First-principles data

orthorhombic Hf3Zr2TiSn2 [No. 69] by r²SCAN -> density 9.809 g/cm³, mean distance to the nearest neighbour 3.100 Å, lattice constant a 8.714 Å, lattice constant b 8.821 Å, lattice constant c 8.838 Å, mean distance from Zr to its 12 nearest neighbours 3.108 Å
monoclinic BaCu2SnS2Se2 [No. 5] by PBEsol -> density 5.235 g/cm³, mean distance to the nearest neighbour 2.439 Å, lattice constant a 10.18 Å, lattice constant b 7.388 Å, lattice constant c 6.584 Å, β of the conventional cell 129.2 °
orthorhombic HfNbSn [No. 42] by r²SCAN -> density 10.63 g/cm³, mean distance to the nearest neighbour 2.972 Å, mean distance from Nb to its 14 nearest neighbours 3.182 Å, mean distance from Hf to its 14 nearest neighbours 3.191 Å
rhombohedral BaMgTe2 [No. 160] by r²SCAN -> density 5.064 g/cm³, mean distance to the nearest neighbour 3.148 Å, lattice constant a 4.499 Å, lattice constant c 23.39 Å, mean distance from the Mg site to its 6 nearest neighbours 3.052 Å
Mg2AlIn3O8 [R-3m] by r²SCAN -> density 5.433 g/cm³, mean distance to the nearest neighbour 2.007 Å, lattice constant a 6.216 Å, lattice constant c 15.02 Å, mean distance from the In site to its 6 nearest neighbours 2.163 Å
monoclinic CdTa2O6 [No. 12] by r²SCAN -> density 7.890 g/cm³, mean distance to the nearest neighbour 1.912 Å, lattice constant a 9.972 Å, lattice constant b 3.792 Å, lattice constant c 7.053 Å, β of the conventional cell 115.8 °
rhombohedral DyY2Si6 [No. 166] by PBEsol -> density 5.102 g/cm³, mean distance to the nearest neighbour 2.570 Å, lattice constant a 7.019 Å, lattice constant c 11.64 Å, mean distance from the Dy site to its 12 nearest neighbours 3.039 Å
hexagonal EuZnSi [No. 194] by PBEsol -> density 6.543 g/cm³, mean distance to the nearest neighbour 2.669 Å, lattice constant a 4.189 Å, lattice constant c 8.197 Å, mean distance from the Eu site to its 12 nearest neighbours 3.170 Å; vs measured: a = 4.302, c = 8.616 Å (diffraction)
monoclinic Ag2Pb2S3 [No. 12] by HSE06 -> density 6.741 g/cm³, mean distance to the nearest neighbour 2.616 Å, lattice constant a 14.01 Å, lattice constant b 4.282 Å, lattice constant c 6.884 Å, β of the conventional cell 119.9 °
Zr4CuAg [P4/mmm] by r²SCAN -> density 7.311 g/cm³, mean distance to the nearest neighbour 2.938 Å, lattice constant a 3.243 Å, lattice constant c 11.58 Å, mean distance from the Cu site to its 12 nearest neighbours 2.983 Å
Heusler LiAg2In [No. 225] by r²SCAN -> density 7.893 g/cm³, mean distance to the nearest neighbour 2.846 Å, lattice constant a 6.573 Å, mean distance from the Li site to its 8 nearest neighbours 2.846 Å; vs measured: a = 6.57 Å (290 K, X-ray powder diffraction)
rhombohedral AlB4As5 [No. 160] by r²SCAN -> density 4.803 g/cm³, mean distance to the nearest neighbour 2.101 Å, lattice constant a 3.494 Å, lattice constant c 43.65 Å, mean distance from the As site to its first shell of neighbours 2.142 Å